Calculated properties

InSe, nanosheet
functional: PBE
electron affinity (EA): 3.63 eV

TiMoHf2O8 [Pmm2]
functional: LDA
net spin moment: 0.16 μ_B/atom

MnFeNi6 [P4/mmm]
functional: PBE
a-axis length: 5.027 Å
lattice constant c: 3.561 Å
mass density: 8.542 g/cm3
average nearest-neighbour interatomic distance: 2.499 Å
minimum first-shell coordination distance d_min of Fe: 2.503 Å
longest Fe bond length in the first coordination shell: 2.513 Å

VS2 [P6_3mc], at the lattice parameters of SnS2
functional: LDA
net spin moment: 0.35 μ_B/atom

Zr3C [P6_322]
functional: RPBE
remark: doubtful: it includes the strain energy of another functional's geometry
E_f: -0.43 eV per atom

Ba2SbTaO6 [Fm-3m]
functional: LDA
theoretical Eg^dir: 1.530 eV

PbCsFBr2 [P4/mmm]
functional: PBE0
theoretical Eg^dir: 3.110 eV

NbScCa2O6 [P4/mmm]
functional: MACE-MPA-0 (machine-learned potential)
mean atomic volume: 13.3 A^3/atom

strontiofluorite (SrF2)
functional: PBE
wavenumber of the lowest-lying optical phonon at the Brillouin zone centre (negative if imaginary): 199.0 cm-1
mean high-frequency relative permittivity: 2.217
expt.: electronic permittivity 2.07 (on a single crystal)

HgPbSeTe [P4/mmm], at p = 2 GPa
functional: PBE
density of electronic states g(E) within roughly 0.2 eV on either side of the Fermi level: 0.247 states/eV per atom
Fermi velocity averaged over the Fermi surface: 7.107 10⁵ m/s

Ti4GaAlC2 [P-6m2]
functional: revPBE
density of electronic states g(E) within roughly 0.2 eV on either side of the Fermi level: 0.339 states/eV per atom

ordered NiGe0.25Si0.75 [R3]
functional: r²SCAN
remark: doubtful: it includes the strain energy of another functional's geometry
E_f: -0.28 eV per atom